Calculated properties

Compound	Symmetry	Case	lab value	Theory	Remark	Result
Heusler Co2MnGa	-	(111) biaxial strain, ε = +1%	Co2MnGa (Fm-3m): highest zone-centre phonon 260 cm⁻¹ (film, room-temperature infrared reflectance and transmittance)	HSE06	doubtful; without LO-TO splitting	top zone-centre optical mode 253 cm-1
TiSi4C5	P3m1	-	-	LDA	-	heat of formation -0.18 eV/atom
Lu2InBiO6	R3	-	-	PBEsol	-	total (electronic + ionic) dielectric constant 21.4
Ca2AgMg	Amm2	-	-	PBEsol+SOC	-	calculated band gap 0.00 eV
Sr4TeSe3	Pmmm	-	-	MACE-MPA-0 (machine-learned potential)	without LO-TO splitting	top zone-centre optical mode 152 cm-1
ZrVI6	P-31m	at 8 GPa	-	PET-OMat-S+D3(BJ) (machine-learned potential)	not the ground state; without LO-TO splitting	top zone-centre optical mode 255 cm-1
BZO (BaZrO3)	I4/mcm	strained +1.5% in shear between [110] and [001]	-	r2SCAN	-	strain energy 0.922 meV atom⁻¹; σ_shear 1.334 GPa
Mg3PBrI2	Pm	-	-	HSE06+BSE	-	n_BSE(589 nm) 2.365
InGa5P6	R3	-	-	MS-PBEl	-	volume 21.5 Å³/atom
Hf2ZrTi3N6	C2/m	3 GPa	-	PBEsol	-	density of electronic states g(E) within roughly 0.4 eV on either side of the Fermi level 0.375 states/eV per atom
Nb4TaTi3Si4	C2/m	-	-	r2SCAN	-	heat of formation -0.63 eV/atom
WMoSi2	Imm2	-	-	vdW-DF-cx	-	density of electronic states g(E) within roughly 0.2 eV on either side of the Fermi level 0.368 states/eV per atom; mean Fermi velocity ⟨vF⟩ 4.540 10⁵ m/s
MgZn3STe3	Pmm2	-	-	PBEsol	-	volume 26.6 Å³/atom
CdMg2Zn2STe4	Cm	-	-	LDA	doubtful: it includes the strain energy of another functional's geometry	heat of formation -0.62 eV/atom
barium metaphosphate (BaP2O6)	P-31m	-	BaP2O6 (P212121): volume 14.08 Å³/atom (diffraction)	r²SCAN+D4	-	volume 11.7 Å³/atom
Zr8AgAuIn2	C2/m	(001) in-plane biaxial strain of +3%, no out-of-plane cell relaxation	-	r2SCAN	-	density of electronic states g(E) within roughly 0.4 eV on either side of the Fermi level 0.949 states/eV per atom; average in-plane stress (tensile positive) 5.178 GPa
MgRh5	P-62m	-	-	PET-OMat-S (machine-learned potential)	-	volume 14.4 Å³/atom
ZrCoNiSi2	I-4m2	-	-	PBEsol	-	density of electronic states g(E) within roughly 0.2 eV on either side of the Fermi level 0.700 states/eV per atom; near-EF spin polarization 11.67 %; polycrystalline shear modulus in the Voigt-Reuss-Hill approximation 91.02 GPa; E_Hill 233.6 GPa; elastic stiffness coefficient c11 267.0 GPa; elastic stiffness coefficient c12 89.39 GPa
NbTaAl	Imma	on the lattice of NbWAl	-	PBEsol+DMFT	-	largest paramagnetic-state d-shell local moment at long times 0.129 μB; maximum short-time (τ = 0) d-shell moment 1.743 μB; effective mass enhancement 1.073
WNiIrRh	I-4m2	-	-	r2SCAN	-	volume 13.5 Å³/atom
ReNiPdSe6	P312	with the lattice vectors of MnNiPdSe6	-	r2SCAN	-	density of electronic states g(E) within roughly 0.2 eV on either side of the Fermi level 0.783 states/eV per atom
PtAu2Cu	Cmmm	-	-	EAM (force field)	-	lowest zone-center optical phonon frequency (negative if imaginary) 37.44 cm-1
Cs2Pt	Fm-3m	-	-	r2SCAN	without LO-TO splitting	top zone-centre optical mode 61 cm-1
AgAsSnS4	Imma	-	-	PBEsol	doubtful: the gap is so narrow that the bands may be inverted	harmonic mean of the directional hole effective masses 0.949 m_e
ScAlCl6	C2	-	-	vdW-DF-cx	-	heat of formation -2.00 eV/atom
Mg2Cd4SeTe5	P3m1	-	-	r2SCAN	-	heat of formation -0.76 eV/atom
Ta2V2CN	Pm	-	-	r2SCAN	-	volume 12.2 Å³/atom
KRhSe2	R-3m	-	-	PBEsol	-	average electron effective mass 0.28 m_e
Ba2P	I41/amd	-	-	GAM	-	volume 49.4 Å³/atom
HgZn4Se2Te3	R3m	-	-	PBEsol	without LO-TO splitting	top zone-centre optical mode 227 cm-1
Cs2SrCaBr6	Fm-3m	-	-	PET-MAD-S 1.6 (machine-learned potential)	-	K0 20 GPa
ZrTaV4	F-43m	-	-	PET-OMat-S (machine-learned potential)	-	polycrystalline shear modulus in the Voigt-Reuss-Hill approximation 10.12 GPa; E_Hill 29.67 GPa; elastic stiffness coefficient c11 154.8 GPa; elastic stiffness coefficient c12 139.6 GPa; elastic stiffness coefficient c44 12.29 GPa; Poisson's ratio (Hill) 0.466